DFT results

We ran DFT (PBEsol) on Ba4Zr2SnPbO12 (space group I4/mmm) (+1.12% shear strain between [110] and [001]) and found that its ⟨d_NN⟩ is 2.247 Å, its min. Ba–1NN distance is 2.935 Å and its d_max from Ba to its first coordination shell is 2.980 Å.
We ran r2SCAN meta-GGA on beta-Ti3Au (-0.8% biaxial strain in the (001) plane) (remark: without LO-TO splitting) and found that its highest Γ-point phonon frequency is 320 cm⁻¹.
When MgCdF4 (space group Cmmm) (+1% biaxial strain in the (001) plane, other dimensions held) is calculated with DFT (PBE), the E_strain is 1.722 meV/atom and the average in-plane normal stress (+ tensile, − compressive) is 1.919 GPa.
We ran PET-OMat-S (machine-learned potential) on Fe3Co2Ni (space group P4/mmm) (remark: without LO-TO splitting) and found that its highest Γ-point phonon frequency is 247 cm⁻¹.
We ran GLLB-SC on SnSi4Ge5 (space group I-4) (+1.6% uniaxial strain along [001], other dimensions held) and found that its average electron effective mass is 0.27 m_e.
When CaZnO2 (space group P3m1) is calculated with r2SCAN meta-GGA (remark: doubtful: the cell isn't fully relaxed), the calculated smallest direct gap is 2.066 eV.
We ran DFT (PBEsol) on Sn5S8Se2 (space group P-3m1) and found that its average electron effective mass is 0.34 m_e.
We ran DFT (PBE) on CoPd3B2 (space group Fmm2) and found that its calculated band gap is 0.0 eV.
We ran PET-MAD-S 1.6 (machine-learned potential) on SnSi9 (space group I-4m2) and found that its lowest ω_opt(Γ) (< 0 if imaginary) is 78.41 cm⁻¹.
We ran vdW-DF-C09 on cubic CdF2 (-3% uniaxial strain along [110]) (remark: doubtful) and found that its hole eff. mass (directional harmonic avg.) is 2.748 m_e.
When HgZnSeTe (space group R3m) is calculated with DFT-LDA, the C44 is 17.36 GPa, the polycrystalline Poisson's ratio ν (Hill average) is 0.341, the polycrystalline longitudinal sound velocity is 3.418 km s⁻¹, the transverse elastic wave velocity in the polycrystal is 1.679 km s⁻¹ and the Debye temperature from elastic wave velocities is 185.7 K.
We ran PBE+D3(BJ) on Cu3Zn3OS5 (space group P3m1) (at 2 GPa) and found that its mean density of states in a window of roughly ±0.4 eV centred on E_F is 0.231 states/eV per atom.
We ran DFT (PBE) on Rb2ScAgBr6 (space group P4/mmm) (P4/mmm order with 67% unlike pairs) and found that its density ρ is 3.890 g/cm^3 and its ⟨d_NN⟩ is 2.906 Å.
When cubic perovskite PbTiO3 is calculated with DFT (PBEsol), the volume is 12 Å³ per atom. Experiment gives PbTiO3 (P4mm) a volume of 12.63 Å³/atom (diffraction).
We ran r2SCAN meta-GGA on InAlN2 (space group P3m1) (at 4.5 GPa) and found that its volume is 13 Å³ per atom.
When In2AlGaSb3As (space group Amm2) is calculated with r2SCAN meta-GGA (remark: doubtful: the gap is so narrow that the bands may be inverted), the average electron effective mass is 0.05 m_e.